DFT results

According to HSE, LaSeO3F(001) (P21/m, #11) (13.4 Å film) has a calculated E_g^dir of 5.681 eV.

At the HSE level, the (010) surface of Ga3NPSb (Cm) (3.7 Å film) shows a calculated E_g^dir of 2.648 eV.

According to HSEsol, the (101) surface of Rb2PoCl6 (I4/m) (17.9 Å film) has a calculated E_g^dir of 4.358 eV.

According to r²SCAN, Al2PN(010) (Cm, #8) (10.4 Å film) has a calculated E_g^dir of 3.038 eV.

According to HSEsol, Cs2AuH5(100) (I4mm, #107) (9.3 Å film) has a calculated E_g^dir of 2.373 eV.

According to PBEsol+D3, a nanosheet of ordered SnS0.5Se1.5 (Pmn21, #31) (2 layers) has a calculated E_g^dir of 0.821 eV.

According to HISS, Ca6SeTe5(010) (C2/m, #12) (13.2 Å film) has a calculated E_g^dir of 2.633 eV.

According to GGA-PBEsol, ordered Rb0.8K0.2I(001) (I4/mmm, #139) (18.1 Å film) has a calculated E_g^dir of 3.873 eV.

At the GGA-PBEsol level, YScInN3(010) (Pmmn, #59) (9.4 Å film) shows a calculated E_g^dir of 1.371 eV.

At the HSE06+D3 level, BiSF (P3m1) (remark: doubtful: it relaxed to a cell whose proportions differ from the given one's by over 8%) shows a calculated E_g^dir of 2.354 eV.

According to HSE, the (11-20) surface of Ba2Ag2AsSb (P-6m2) (7.0 Å film) has a calculated E_g^dir of 0.590 eV.

At the HSE level, Rb2KOCl (Cmcm, #63) shows a calculated E_g^dir of 2.466 eV.

According to HSE, the (11-20) surface of ScInSe2 (R3m) (5.7 Å film) has a calculated E_g^dir of 1.736 eV.

At the HSEsol level, the (100) surface of Pb2SnS3 (Pmmn) (12.4 Å film) shows a calculated E_g^dir of 1.225 eV.

At the r²SCAN level, ordered Hg0.4Zn0.6Te(100) (I-4m2, #119) (6.6 Å film) shows a calculated E_g^dir of 1.268 eV.

According to HSE12s, Li2CaI4(110) (C2/m, #12) (13.0 Å film) has a calculated E_g^dir of 4.952 eV.

According to HSE, a slab model of the (11-20) surface of FrLuS2 (about 8 Å thick (on the ordered crystal's own axes), with K for the outermost Fr) has a calculated E_g^dir of 3.167 eV.

According to HSE12s, K2Ag2GeS4(001) (Fddd, #70) (10.4 Å film) has a calculated E_g^dir of 3.328 eV.

According to HSE, BaZrNb2O8 (P-3m1) has a calculated E_g^dir of 5.701 eV.

According to HSE, Al3PAs2(100) (Cmc21, #36) (11.9 Å film) has a calculated E_g^dir of 2.413 eV.

At the HSE12 level, Cu2CdIn2Se5 (Cm) shows a calculated E_g^dir of 0.907 eV and an orientationally averaged effective hole mass (harmonic average) of 0.299 m0.

According to GGA-PBEsol, CsNaPH(11-20) (P3m1, #156) (15.2 Å film) has a calculated E_g^dir of 0.996 eV.

At the sX-LDA level, a slab model of the (0001) surface of AcAt3 (about 12 Å thick, with Cl for the outermost At) shows a calculated E_g^dir of 2.628 eV.

According to DFT-LDA, ScBi3O6(010) (P21/c, #14) (9.2 Å film) has a calculated E_g^dir of 2.260 eV.

At the HISS level, BiSb3Te6(010) (P21/m, #11) (6.4 Å film) shows a calculated E_g^dir of 0.467 eV. Experiment gives bulk BiSb3Te6 (alloy, R-3m) a band gap of 0.17 eV (FTIR absorption edge).

At the r²SCAN+D3(BJ) level, the (001) surface of Ba2MgO3 (C2/c) (12.5 Å film) shows a calculated E_g^dir of 3.218 eV.

At the r²SCAN level, the (100) surface of MgCd2Hg2Se5 (I-4m2) (4.3 Å film) shows a calculated E_g^dir of 1.750 eV.

According to GGA-PBEsol, ordered Cs0.25Rb0.75Au(10-10) (R-3m, #166) (8.3 Å film) has a calculated E_g^dir of 1.184 eV.

According to HSE12, the (100) surface of In2AlN3 (I-4m2) (6.7 Å film) has a calculated E_g^dir of 1.909 eV.

At the HISS+SOC level, Cs2Cd2OSe2(010) (C2/m, #12) (6.5 Å film) shows a calculated E_g^dir of 2.869 eV.

At the r²SCAN+D3(BJ) level, a sheet of PtS2 (R-3m) (2 layers) shows a calculated E_g^dir of 1.723 eV.

According to HSE, the (10-11) surface of Li2SrAg2P2 (R-3m) (7.4 Å film) has a calculated E_g^dir of 0.852 eV.